First-principles data

At the WC level, the (100) surface plane of LaAgSb2 (space group P4/nmm, No. 129) (thickness t = 4.4 Å) shows a calculated energy band gap of 0.00 eV. Experimentally, bulk LaAgSb2 (P4/nmm) has a band gap of 0 eV (a metal, no gap).
At the LDA level, ZrPtNiPd3 (space group R3m, No. 160) shows a calculated energy band gap of 0.00 eV.
At the HSE06+D3 level, a sheet of BiSeI (space group P21/m) (3 layers) shows a calculated energy band gap of 2.00 eV. In the lab, bulk BiSeI (SbSI type, Pnma) shows a band gap of 1.32 eV.
According to HISS, the (110) surface plane of Pd2Au2Al (space group I4/mmm, No. 139) (thickness t = 8.2 Å) has a calculated energy band gap of 0.00 eV.